Computed values

crystal & space group & system & theory & remark & result & experiment \\
\hline
monoclinic ordered RhAsSe0.5S0.5 & Pm & - & r²SCAN & - & ω_max(Γ) of the simulation cell 344.6 cm-1; energy of mixing ΔE_mix (reference states: RhAsS and RhAsSe, both in space group Pmn21) 11.04 meV/atom & - \\
PbSn3Te3Se & Amm2 & - & PBEsol & doubtful: the cells may differ in a second way, such as a distortion that only some of them made, so their differences needn't come from the stated change & ω_max(Γ) of the simulation cell 127.5 cm-1 & - \\
monoclinic Gd2O3 & C2/m & on the lattice of In2O3 & r²SCAN & - & largest atomic spin magnetic moment 6.865 μ_B & - \\
orthorhombic InKP2S6 & Imm2 & - & SevenNet-l3i5 (machine-learned potential) & - & formation enthalpy -0.48 eV per atom & - \\
chalcopyrite As2SiZn & - & at 6 GPa & evGW0@PBEsol & - & computed band-gap energy 1.33 eV & As2SiZn (I-42d) at ambient pressure: band gap = 1.7 eV \\
ZnCdC2N4 & R-3m & 1 + 1 superlattice & PBEsol & - & bulk modulus 108 GPa & - \\
Pb2GeSiTe8 & C2/m & - & PBEsol & - & formation enthalpy 0.09 eV per atom & - \\
tetragonal Ti4Zn & I4/mmm & +2.4% biaxial strain in the (100) plane & r²SCAN & - & lattice parameter c 20.39 Å; ρ_calc 5.008 g/cc; mean nearest-neighbour (NN) spacing 2.826 Å; min. Zn–1NN distance 2.824 Å; d_max from Zn to its first coordination shell 2.953 Å; lattice strain perpendicular to the (100) planes -1.902 % & - \\
rhombohedral ordered CdS0.25Se0.75 & R3m & -1% biaxial strain in the (0001) plane & PBEsol & - & mean atomic volume 26.9 Å³ per atom & - \\
AuLi & P213 & on the lattice of AuZn & r²SCAN & - & mean nearest-neighbour (NN) spacing 2.628 Å; ⟨d_NN⟩ (Li site, 7-fold coordination) 2.693 Å & - \\
orthorhombic CSi2Sn5 & Cmm2 & - & r²SCAN & without LO-TO splitting & highest-frequency Γ mode without LO–TO splitting 719 cm-1 & - \\
LaNdRh4Pt6 & Immm & - & r²SCAN & doubtful & energy of mixing ΔE_mix (reference states: LaRh2Pt3 and NdRh2Pt3, both in space group Cmmm) 0.859 meV/atom & - \\
orthorhombic C2Ge3Si4Zr & Imm2 & - & HSE06 & without LO-TO splitting & highest-frequency Γ mode without LO–TO splitting 816 cm-1 & - \\
trigonal F6InSbV & P3 & +2% biaxial strain in the (0001) plane & HSE12s & - & largest atomic spin magnetic moment 2.420 μ_B & - \\
hexagonal In3Ti4 & P6/mmm & - & optB86b-vdW & - & DOS within ~0.2 eV of E_F 0.558 states/eV per atom & - \\
KAg2SbSe4 & I-42m & -1% biaxial strain in the (100) plane & PBEsol & without LO-TO splitting & highest-frequency Γ mode without LO–TO splitting 241 cm-1 & - \\
orthorhombic Co2Ta3W & Fmm2 & - & r²SCAN & - & formation enthalpy -0.12 eV per atom & - \\
orthorhombic ordered Mg0.25Cd0.5Zn0.25S0.25Te0.75 & Amm2 & - & PET-OMat-S (machine-learned potential) & - & bulk modulus 38 GPa & - \\
beta-Ga2O3 & C2/m & at 15 GPa & HSE06 & - & computed band-gap energy 4.72 eV & Ga2O3 (C2/m) at ambient pressure: band gap = 4.8 eV (approximate) \\
hexagonal Au3Ta & P63/mmc & on the lattice of TaRh3 & r²SCAN & doubtful: the average over energy may be far from the value at the Fermi level itself, and can even change the other way & DOS within ~0.2 eV of E_F 0.625 states/eV per atom & - \\
cubic GeZn2 & Fm-3m & - & HISS & - & lowest q = 0 optical phonon frequency ν_opt (minus sign if imaginary) 135.8 cm-1 & - \\
Rb2InBiI6 & R3 & - & r²SCAN & without LO-TO splitting & highest-frequency Γ mode without LO–TO splitting 108 cm-1 & - \\
tetragonal Pd3Pt & I4/mmm & - & PBEsol & - & mean atomic volume 14.6 Å³ per atom & - \\
Y2ZnGa3 & P3m1 & - & PBEsol & - & room-temperature resistivity 104.4 μΩ cm & - \\